At the r2SCAN level, TeSe [P63mc] shows an average volume per atom of 45.5 Å^3/atom.
At the PBEsol level, cobalt [Cmcm] (moments aligned ferromagnetically) shows an average volume per atom of 10.5 Å^3/atom. Measurements on Co (Fm-3m) find a volume of 11.13 Å³/atom (291 K, diffraction).
According to TM, CoCuAl2 [I4/mmm] has an average volume per atom of 11.9 Å^3/atom.
At the r2SCAN level, Nb4AgAlC2 [P-6m2] shows an average volume per atom of 14.9 Å^3/atom.